| compound | space group | method | remark | result | measured |
|---|---|---|---|---|---|
| HgGeMoBr6 | C2/m | r2SCAN+rVV10 | - | largest site-resolved magnetic moment 2.15 μB; saturation magnetisation μ_0M_s 0.00 T; E(lowest non-FM order) − E(FM) -17 meV per magnetic atom | - |
| BiFe2SbO6 | Cmc21 | r²SCAN | - | largest site-resolved magnetic moment 3.65 μB; saturation magnetisation μ_0M_s 0.00 T; E(lowest non-FM order) − E(FM) -230 meV per magnetic atom | - |
| Ni2KO4 | P2_1/m | r2SCANh | - | largest site-resolved magnetic moment 0.87 μB; saturation magnetisation μ_0M_s 0.14 T; E(lowest non-FM order) − E(FM) 0.0 meV per magnetic atom | - |
| Y2CoTi2N5 | Cmcm | r²SCAN | - | largest site-resolved magnetic moment 1.58 μB; saturation magnetisation μ_0M_s 0.00 T; absolute value of the spin polarization at EF 0.00 %; E(lowest non-FM order) − E(FM) -15 meV per magnetic atom | - |
| ZnMn2As2 | Ibam | r²SCAN | - | largest site-resolved magnetic moment 4.01 μB; saturation magnetisation μ_0M_s 0.00 T; E(lowest non-FM order) − E(FM) -377 meV per magnetic atom | - |
| Pd3FeB | Pm-3m | r²SCAN | - | largest site-resolved magnetic moment 3.49 μB; saturation magnetisation μ_0M_s 0.00 T; absolute value of the spin polarization at EF 0.00 %; E(lowest non-FM order) − E(FM) -24 meV per magnetic atom | - |
| Eu3Cu2Se4 | P-1 | r²SCAN | the magnetic order is undecided | largest site-resolved magnetic moment 6.77 μB; saturation magnetisation μ_0M_s 1.04 T; absolute value of the spin polarization at EF 97 %; E(lowest non-FM order) − E(FM) 1 meV per magnetic atom | - |
| Mg3MnScN4 | I-4m2 | r²SCAN | - | largest site-resolved magnetic moment 3.19 μB; saturation magnetisation μ_0M_s 0.00 T; E(lowest non-FM order) − E(FM) -1 meV per magnetic atom | - |
| Li2Fe3Pd3Ga8 | Pm-3m | r²SCAN | - | largest site-resolved magnetic moment 2.40 μB; absolute value of the spin polarization at EF 13 % | - |
| RuMn3Lu2 | P6_3/mmc | r²SCAN | - | largest site-resolved magnetic moment 3.51 μB; saturation magnetisation μ_0M_s 0.00 T; absolute value of the spin polarization at EF 0.00 %; E(lowest non-FM order) − E(FM) -245 meV per magnetic atom | - |
| Sc3LaSi3 | P2_1/c | r²SCAN | the magnetic order is undecided | largest site-resolved magnetic moment 0.23 μB; saturation magnetisation μ_0M_s 0.04 T; absolute value of the spin polarization at EF 16 %; E(lowest non-FM order) − E(FM) 1 meV per magnetic atom | - |
| ReAg2Cl6 | P-31m | r²SCAN | - | largest site-resolved magnetic moment 1.78 μB; saturation magnetisation μ_0M_s 0.00 T; E(lowest non-FM order) − E(FM) -6 meV per magnetic atom | - |
| quaternary Heusler RuCoVSi | - | r²SCAN | - | largest site-resolved magnetic moment 1.50 μB; saturation magnetisation μ_0M_s 0.48 T; absolute value of the spin polarization at EF 99 %; E(lowest non-FM order) − E(FM) 39 meV per magnetic atom | - |
| trippkeite CuAs2O4 | - | HSE06+D3 | the magnetic order is undecided | largest site-resolved magnetic moment 0.76 μB; saturation magnetisation μ_0M_s 0.12 T; E(lowest non-FM order) − E(FM) 0.0 meV per magnetic atom | saturation moment per atom = 0.15 μB (tetragonal trippkeite (schafarzikite type), 1.85 K, SQUID magnetization) |
| FeCsO2 | P2_12_12_1 | r2SCAN+U | - | largest site-resolved magnetic moment 3.67 μB; saturation magnetisation μ_0M_s 0.00 T; E(lowest non-FM order) − E(FM) -349 meV per magnetic atom | FeCsO2 (Pbca): ordered moment = 3.9 μB (for Fe, neutron powder diffraction) |
| MoFeCsO5 | P2_1 | HSE | - | largest site-resolved magnetic moment 3.69 μB; saturation magnetisation μ_0M_s 0.00 T; E(lowest non-FM order) − E(FM) -236 meV per magnetic atom | - |
| Ga4Fe2Li | I4/mmm | r²SCAN | - | largest site-resolved magnetic moment 2.56 μB; saturation magnetisation μ_0M_s 0.00 T; absolute value of the spin polarization at EF 0.00 %; E(lowest non-FM order) − E(FM) -149 meV per magnetic atom | - |
| ZnCoPF | Pnma | r2SCAN+rVV10 | the magnetic order is undecided | largest site-resolved magnetic moment 0.89 μB; saturation magnetisation μ_0M_s 0.00 T; absolute value of the spin polarization at EF 0.00 %; E(lowest non-FM order) − E(FM) -1 meV per magnetic atom | - |
| ScCoNiF7 | C2/m | r2SCAN+U | - | largest site-resolved magnetic moment 2.64 μB; saturation magnetisation μ_0M_s 0.00 T; E(lowest non-FM order) − E(FM) -5 meV per magnetic atom | - |
| CoPd2ZrO6 | C2/m | r2SCAN+U | the magnetic order is undecided | largest site-resolved magnetic moment 2.58 μB; saturation magnetisation μ_0M_s 0.00 T; absolute value of the spin polarization at EF 0.00 %; E(lowest non-FM order) − E(FM) -3 meV per magnetic atom | - |
| V5Mg7O12 | Cm | r2SCAN+U | - | largest site-resolved magnetic moment 2.20 μB; saturation magnetisation μ_0M_s 0.00 T; E(lowest non-FM order) − E(FM) -212 meV per magnetic atom | - |
| Mn8Ni6ZnGaSb8 | F-43m | r²SCAN | - | largest site-resolved magnetic moment 4.08 μB; saturation magnetisation μ_0M_s 0.98 T; absolute value of the spin polarization at EF 55 %; E(lowest non-FM order) − E(FM) 74 meV per magnetic atom | - |
| CuSrF4 | Pnma | r²SCAN | - | largest site-resolved magnetic moment 0.73 μB; saturation magnetisation μ_0M_s 0.00 T; E(lowest non-FM order) − E(FM) -18 meV per magnetic atom | - |
| GaHfN2 | R-3m | r²SCAN | - | largest site-resolved magnetic moment 0.09 μB; saturation magnetisation μ_0M_s 0.00 T; absolute value of the spin polarization at EF 0.00 %; E(lowest non-FM order) − E(FM) -14 meV per magnetic atom | - |